{"formula": "ordered CdS0.5Se0.5", "sg": "P3m1", "case": "P3m1 ordered phase, 12% dissimilar pairs", "xc": "Stillinger-Weber (force field)", "volume [Å3/atom]": 26.2}
{"formula": "NaCl-type tin(II) sulfide", "lab value": "volume 24.39 Å³/atom (diffraction)", "xc": "vdW-DF2", "volume [Å3/atom]": 28.3}
{"formula": "silicon dioxide (SiO2)", "sg": "I41/amd", "case": "under biaxial strain of +3% in the (100) plane", "lab value": "unstrained SiO2 (P3221): volume 12.57 Å³/atom (diffraction)", "xc": "non-SCC DFTB (tight binding)", "volume [Å3/atom]": 8.5}
{"formula": "rock salt tin monoselenide", "sg": "Fm-3m", "lab value": "volume 27.27 Å³/atom (diffraction)", "xc": "PET-OMAD-S (machine-learned potential)", "volume [Å3/atom]": 26.3}
{"formula": "InGa2Al3As6", "sg": "Pm", "xc": "GGA-PBEsol", "volume [Å3/atom]": 23.8}
{"formula": "ZrMoSiGe", "sg": "Pmmm", "xc": "GGA-PBEsol", "remark": "doubtful: it relaxed to a cell whose proportions differ from the given one's by over 8%", "volume [Å3/atom]": 16.2}
{"formula": "LaCo2B2", "sg": "I4/mmm", "case": "under biaxial strain of -0.8% in the (001) plane", "xc": "GGA-PBEsol", "volume [Å3/atom]": 12.7}
{"formula": "In2TeO3", "sg": "Pma2", "xc": "rVV10", "volume [Å3/atom]": 21.7}
{"formula": "SmCr2GaC", "sg": "Cmcm", "xc": "GGA-PBE", "volume [Å3/atom]": 15.0}
{"formula": "wurtzite aluminum nitride", "sg": "P63mc", "case": "under biaxial strain of -1% in the (0001) plane", "lab value": "unstrained AlN (P63mc): volume 10.43 Å³/atom (diffraction)", "xc": "MACE-MPA-0 (machine-learned potential)", "volume [Å3/atom]": 10.5}
{"formula": "ordered Ge0.25Si0.75C", "sg": "P3m1", "case": "under biaxial strain of -0.5% in the (0001) plane", "xc": "GGA-PBEsol", "volume [Å3/atom]": 10.6}
{"formula": "KNbS3", "sg": "R3m", "xc": "MACE-MPA-0 (machine-learned potential)", "volume [Å3/atom]": 24.3}